First-principles data

- Ni4Au in No. 12, fixed Pt4Au cell: DFT-r2SCAN net magnetic moment 0.70 μB per atom
- NiGaAl in No. 216, fixed CuGaAl cell: r2SCAN+rVV10 net magnetic moment 0.00 μB per atom
- K2VCl3F in No. 71: DFT-HSE06 (remark: not the ground state) net magnetic moment 0.43 μB per atom
- MnFeAl2 in No. 123: DFT-PBEsol net magnetic moment 0.61 μB per atom [experiment: MnFeAl2 (alloy, Pm-3m): saturation moment per atom 0.4725 μB (5 K, vibrating sample magnetometry)]
- Fe2Pd3Ag in No. 123: v2-sregTM net magnetic moment 1.16 μB per atom
- TaNi2Cu in No. 119, fixed ZrNi2Cu cell: DFT-PBEsol net magnetic moment 0.00 μB per atom
- Rb2MnF5Br in No. 107: r2SCAN+rVV10 net magnetic moment 0.33 μB per atom
- Ni5Au in P4/mmm: optB88-vdW net magnetic moment 0.46 μB per atom
- La2FeNiO6 in R-3: WC net magnetic moment 0.40 μB per atom
- gadolinium vanadate in No. 125, [110] axis strained by -3%, remaining dimensions unchanged: DFT-HSE06 net magnetic moment 1.17 μB per atom
- MnCoZn4 in No. 123, under uniaxial strain of -2% in the [100] direction: DFT-PBEsol net magnetic moment 0.45 μB per atom
- MoNi in No. 123, fixed MoIr cell: r2SCAN+SOC (remark: doubtful) net magnetic moment 0.44 μB per atom
- RuAuBi2O6 in No. 146: WC net magnetic moment 0.03 μB per atom
- TiAgF6 in No. 2, +0.5% biaxial strain parallel to (001): DFT-r2SCAN net magnetic moment 0.12 μB per atom
- manganese aluminum boride MAB phase, +3% biaxial strain in (001), no Poisson relaxation: DFT-r2SCAN net magnetic moment 0.87 μB per atom
- SrFeOsO6 in No. 149: DFT-HSE06 (remark: doubtful) net magnetic moment 0.00 μB per atom
- chromium sulfide bromide in No. 59: LDA+U net magnetic moment 1.00 μB per atom [experiment: saturation moment per atom 0.9167 μB (orthorhombic layered van der Waals, single crystal, in a saturating field, magnetization)]
- V3S2Se4 in No. 164: DFT (LDA) net magnetic moment 0.18 μB per atom
- CrO2 in Pa-3: HISS net magnetic moment 0.67 μB per atom [experiment: CrO2 (rutile, P42/mnm): saturation moment per atom 0.67 μB (magnetization)]
- HfFe5S6 in No. 162: DFT-PBEsol (remark: not the ground state) net magnetic moment 0.47 μB per atom
- D019 Fe3Ga in No. 194: DFT-PBEsol net magnetic moment 1.58 μB per atom
- HgMn3SeTe3 in P3m1: DFT-PBEsol (remark: not the ground state) net magnetic moment 1.85 μB per atom
- La2FeZnO6 in R-3, at 15 GPa: AM05 net magnetic moment 0.20 μB per atom
- CoPdSi in No. 216, fixed IrPdSi cell: DFT-PBEsol net magnetic moment 0.00 μB per atom